monoclinic RuMgO$_4$ (P2$_1$/c) | r²SCAN | volume: 10.7 Å³/atom
orthorhombic InCa$_4$GeN$_2$ (Amm2) | r²SCAN | volume: 20.7 Å³/atom
AcTiO3Cl (C2/m) | r²SCAN | volume: 17.6 Å³/atom
tetragonal Pd$_5$LaP (P4/mmm) | r²SCAN | volume: 17.1 Å³/atom
cubic NiCoTiSi (F$\bar{4}$3m) | r²SCAN | volume: 11.8 Å³/atom
cubic Sn$_2$Ga$_3$Ca$_3$O$_{12}$ (Ia$\bar{3}$d) | r²SCAN | volume: 12.5 Å³/atom
trigonal weberite CrMnNa$_2$F$_7$ | r2SCAN+U | volume: 13.0 Å³/atom [lab value: volume = 13.13 Å³/atom (diffraction)]
monoclinic WU$_3$Cs$_2$O$_{12}$ (C2/m) | r2SCAN+U | volume: 18.6 Å³/atom
C8H5FO4 (P21/m) | r2SCAN+rVV10 | volume: 9.8 Å³/atom [lab value: volume = 10.71 Å³/atom (297 K, diffraction)]
triclinic HgScC$_2$O$_6$ (P$\bar{1}$) | r²SCAN | volume: 12.3 Å³/atom
monoclinic Zn$_4$La$_3$Si$_2$ (C2/m) | r²SCAN | volume: 22.9 Å³/atom
monoclinic Au$_5$RhZr$_6$ (C2/m) | r²SCAN | volume: 19.4 Å³/atom
KYZnBr6 (#163) | r2SCAN+rVV10 | volume: 32.7 Å³/atom
rhombohedral Cu$_2$NiFe (R3m) | r²SCAN | volume: 11.3 Å³/atom
rhombohedral CePbRa$_2$O$_6$ (R$\bar{3}$) | r²SCAN | volume: 17.0 Å³/atom
monoclinic Ag$_3$Pt (C2/m) | r²SCAN | volume: 16.6 Å³/atom
tetragonal Ni$_9$V$_2$Sc (P4/mmm) | r²SCAN | volume: 11.4 Å³/atom
orthorhombic CrPd$_3$O$_6$ (Cmmm) | r²SCAN | volume: 11.0 Å³/atom
tetragonal GaCu$_{15}$ (P4/mmm) | r²SCAN | volume: 11.6 Å³/atom
monoclinic HgFrSbTe$_3$ (P2$_1$/m) | r2SCAN+rVV10 | volume: 38.6 Å³/atom
CoFeF4 (Pnc2) | r2SCAN+U | volume: 11.9 Å³/atom
rhombohedral CoTeS$_2$ (R$\bar{3}$m) | r²SCAN | volume: 19.2 Å³/atom
Y6Rh2S (P21/c) | r²SCAN | volume: 26.0 Å³/atom
SnSbS2Cl (#11) | r2SCAN+rVV10 | volume: 27.1 Å³/atom
K4AcNp3O12 (Im-3m) | r²SCAN | volume: 16.6 Å³/atom
cubic Ga$_2$RhV (Fm$\bar{3}$m) | r²SCAN | volume: 14.0 Å³/atom
tetragonal Fe$_4$ZrB$_4$ (P4$_2$/nmc) | r²SCAN | volume: 9.3 Å³/atom
monoclinic Sn$_2$Au$_3$Ag$_2$ (C2/m) | r²SCAN | volume: 20.2 Å³/atom
monoclinic Pd$_2$KP$_2$ (C2/m) | r²SCAN | volume: 22.5 Å³/atom
orthorhombic C$_5$H$_9$N$_2$O$_8$Y (C222$_1$) | r2SCAN+rVV10 | volume: 10.2 Å³/atom [lab value: volume = 10.38 Å³/atom (296 K, diffraction)]
monoclinic CaSn$_3$O$_{13}$P$_3$ (P2$_1$/m) | r²SCAN | volume: 14.0 Å³/atom
cubic CsBC$_3$BrF$_9$ (P2$_1$3) | r²SCAN | volume: 15.9 Å³/atom